DFT results

Ba2InSbSe5 (Cmc21)
functional: HSE06 with spin-orbit coupling
HSE06+SOC band gap: 1.47 eV
HSE06 spin splitting at the valence band maximum: 16 meV
CB-edge spin splitting Δc from HSE06: 0.000 meV
HSE06 Rashba coefficient αR at the CBM: 0.20 eV Å
single-axis share of the spin texture at the conduction band minimum in HSE06: 95 %
overall weight of one spin axis in the CB-edge spin texture with the HSE06 hybrid functional: 95 %
expt.: band gap 1.92 eV (powder)

Ag4PbSI4 (P3m1)
functional: HSE06 with spin-orbit coupling
HSE06+SOC band gap: 1.27 eV
HSE06 spin splitting at the valence band maximum: 0.000 meV
Rashba parameter at the valence band maximum (HSE06): 0.02 eV Å
CB-edge spin splitting Δc from HSE06: 356 meV
HSE06 Rashba coefficient αR at the CBM: 1.99 eV Å
single-axis share of the spin texture at the conduction band minimum in HSE06: 50 %

Hg3 P2 S12 W7 (P-6)
functional: HSE06 with spin-orbit coupling
HSE06+SOC band gap: 1.57 eV
HSE06 spin splitting at the valence band maximum: 502 meV
CB-edge spin splitting Δc from HSE06: 19 meV
ΔE_valley (VBM, HSE06): 502 meV
offset of the smallest direct gap above the band gap from the HSE06 hybrid functional with spin-orbit interaction: 0.00 eV

ordered KZnSb0.5P0.5 (Pmm2)
functional: HSE06 with spin-orbit coupling
HSE06+SOC band gap: 0.89 eV
HSE06 spin splitting at the valence band maximum: 0.000 meV
Rashba parameter at the valence band maximum (HSE06): 0.21 eV Å
proportion of spin along one axis at the top of the valence band (HSE06 functional): 100 %
overall uniaxial spin fraction at the valence band maximum in HSE06: 100 %
CB-edge spin splitting Δc from HSE06: 0.000 meV

PtSnSe (Pca21)
functional: HSE06 with spin-orbit coupling
HSE06+SOC band gap: 0.71 eV
HSE06 spin splitting at the valence band maximum: 41 meV
CB-edge spin splitting Δc from HSE06: 69 meV
ΔE_valley (VBM, HSE06): 41 meV
offset of the smallest direct gap above the band gap from the HSE06 hybrid functional with spin-orbit interaction: 0.46 eV

I1 La1 Pb1 Te2 (Pmm2)
functional: HSE06 with spin-orbit coupling
HSE06+SOC band gap: 0.46 eV
offset of the smallest direct gap above the band gap from the HSE06 hybrid functional with spin-orbit interaction: 0.57 eV
ΔE_valley (VBM, HSE06): 0.000 meV

Bi1 K2 P1 Zn2 (Pmm2)
functional: HSE06 with spin-orbit coupling
HSE06+SOC band gap: 0.00 eV

Br5 Cd3 I1 (Pmn2_1)
functional: HSE06 with spin-orbit coupling
HSE06+SOC band gap: 2.53 eV
HSE06 spin splitting at the valence band maximum: 98 meV
Rashba parameter at the valence band maximum (HSE06): 1.12 eV Å
proportion of spin along one axis at the top of the valence band (HSE06 functional): 100 %
overall uniaxial spin fraction at the valence band maximum in HSE06: 100 %
CB-edge spin splitting Δc from HSE06: 1 meV

K2Bi2Ta2WO12 (Aea2)
functional: HSE06 with spin-orbit coupling
HSE06+SOC band gap: 1.88 eV
HSE06 spin splitting at the valence band maximum: 0.000 meV
CB-edge spin splitting Δc from HSE06: 140 meV
HSE06 Rashba coefficient αR at the CBM: 0.85 eV Å
proportion of Rashba-type spin texture at the CB edge calculated with HSE06: 50 %
single-axis share of the spin texture at the conduction band minimum in HSE06: 100 %

Cl1 Sn1 Te1 Tl1 (R3m)
functional: HSE06 with spin-orbit coupling
HSE06+SOC band gap: 0.91 eV
HSE06 spin splitting at the valence band maximum: 237 meV
Rashba parameter at the valence band maximum (HSE06): 1.82 eV Å
proportion of spin along one axis at the top of the valence band (HSE06 functional): 50 %
overall uniaxial spin fraction at the valence band maximum in HSE06: 50 %
CB-edge spin splitting Δc from HSE06: 4 meV

NaSb3F10 (P63)
functional: HSE06 with spin-orbit coupling
HSE06+SOC band gap: 6.14 eV
HSE06 spin splitting at the valence band maximum: 4 meV
CB-edge spin splitting Δc from HSE06: 0.000 meV
HSE06 Rashba coefficient αR at the CBM: 0.01 eV Å
ΔE_valley (VBM, HSE06): 0.000 meV
offset of the smallest direct gap above the band gap from the HSE06 hybrid functional with spin-orbit interaction: 0.01 eV
expt.: band gap 5.0 eV

H1 S1 Tl1 (Cmc2_1)
functional: HSE06 with spin-orbit coupling
HSE06+SOC band gap: 1.59 eV
HSE06 spin splitting at the valence band maximum: 20 meV
CB-edge spin splitting Δc from HSE06: 59 meV
ΔE_valley (VBM, HSE06): 20 meV
offset of the smallest direct gap above the band gap from the HSE06 hybrid functional with spin-orbit interaction: 0.66 eV

Bi1 Sb1 Te3 (R3m)
functional: HSE06 with spin-orbit coupling
HSE06+SOC band gap: 0.00 eV

Ba2 Bi1 In1 Se5 (Cmc2_1)
functional: HSE06 with spin-orbit coupling
HSE06+SOC band gap: 1.66 eV
HSE06 spin splitting at the valence band maximum: 27 meV
CB-edge spin splitting Δc from HSE06: 4 meV
HSE06 Rashba coefficient αR at the CBM: 0.32 eV Å
single-axis share of the spin texture at the conduction band minimum in HSE06: 69 %
overall weight of one spin axis in the CB-edge spin texture with the HSE06 hybrid functional: 69 %
expt.: band gap 1.4 eV

As1 Ba1 Ir2 P1 (P3_1)
functional: HSE06 with spin-orbit coupling
HSE06+SOC band gap: 0.27 eV
HSE06 spin splitting at the valence band maximum: 81 meV
CB-edge spin splitting Δc from HSE06: 143 meV
ΔE_valley (VBM, HSE06): 81 meV
offset of the smallest direct gap above the band gap from the HSE06 hybrid functional with spin-orbit interaction: 0.10 eV

Ba2 F3 Sb1 Te2 (P3m1)
functional: HSE06 with spin-orbit coupling
HSE06+SOC band gap: 1.15 eV
HSE06 spin splitting at the valence band maximum: 94 meV
CB-edge spin splitting Δc from HSE06: 21 meV
HSE06 Rashba coefficient αR at the CBM: 0.74 eV Å
single-axis share of the spin texture at the conduction band minimum in HSE06: 50 %
overall weight of one spin axis in the CB-edge spin texture with the HSE06 hybrid functional: 50 %

AgPb2SeI3 (P3m1)
functional: HSE06 with spin-orbit coupling
HSE06+SOC band gap: 1.08 eV
HSE06 spin splitting at the valence band maximum: 0.000 meV
Rashba parameter at the valence band maximum (HSE06): 0.00 eV Å
CB-edge spin splitting Δc from HSE06: 6 meV
HSE06 Rashba coefficient αR at the CBM: 0.28 eV Å
single-axis share of the spin texture at the conduction band minimum in HSE06: 50 %

Br14 Pb5 Sr3 Te1 (Imm2)
functional: HSE06 with spin-orbit coupling
HSE06+SOC band gap: 1.92 eV
HSE06 spin splitting at the valence band maximum: 238 meV
Rashba parameter at the valence band maximum (HSE06): 1.40 eV Å
proportion of spin along one axis at the top of the valence band (HSE06 functional): 100 %
overall uniaxial spin fraction at the valence band maximum in HSE06: 100 %
CB-edge spin splitting Δc from HSE06: 41 meV

TlBiO2 (P2)
functional: HSE06 with spin-orbit coupling
HSE06+SOC band gap: 2.13 eV
HSE06 spin splitting at the valence band maximum: 6 meV
Rashba parameter at the valence band maximum (HSE06): 0.08 eV Å
proportion of spin along one axis at the top of the valence band (HSE06 functional): 96 %
overall uniaxial spin fraction at the valence band maximum in HSE06: 96 %
CB-edge spin splitting Δc from HSE06: 472 meV

As1 Bi1 K2 Sn2 (Pmn2_1)
functional: HSE06 with spin-orbit coupling
HSE06+SOC band gap: 0.25 eV
HSE06 spin splitting at the valence band maximum: 159 meV
Rashba parameter at the valence band maximum (HSE06): 3.68 eV Å
proportion of spin along one axis at the top of the valence band (HSE06 functional): 100 %
overall uniaxial spin fraction at the valence band maximum in HSE06: 85 %
CB-edge spin splitting Δc from HSE06: 36 meV

O3 Pb1 Po1 (P4_1)
functional: HSE06 with spin-orbit coupling
HSE06+SOC band gap: 2.71 eV
HSE06 spin splitting at the valence band maximum: 97 meV
Rashba parameter at the valence band maximum (HSE06): 0.51 eV Å
proportion of spin along one axis at the top of the valence band (HSE06 functional): 98 %
overall uniaxial spin fraction at the valence band maximum in HSE06: 50 %
CB-edge spin splitting Δc from HSE06: 160 meV

Li2 Te1 (Fd-3m)
functional: HSE06 with spin-orbit coupling
HSE06+SOC band gap: 1.40 eV
HSE06 valence-band split-off energy: 0.446 eV
HSE06 spin splitting at the valence band maximum: 0.000 meV
Rashba parameter at the valence band maximum (HSE06): 0.00 eV Å
CB-edge spin splitting Δc from HSE06: 0.000 meV
HSE06 Rashba coefficient αR at the CBM: 0.00 eV Å

beta-PbTeO3
functional: HSE06 with spin-orbit coupling
HSE06+SOC band gap: 3.62 eV
HSE06 spin splitting at the valence band maximum: 35 meV
Rashba parameter at the valence band maximum (HSE06): 0.21 eV Å
proportion of spin along one axis at the top of the valence band (HSE06 functional): 94 %
overall uniaxial spin fraction at the valence band maximum in HSE06: 47 %
CB-edge spin splitting Δc from HSE06: 64 meV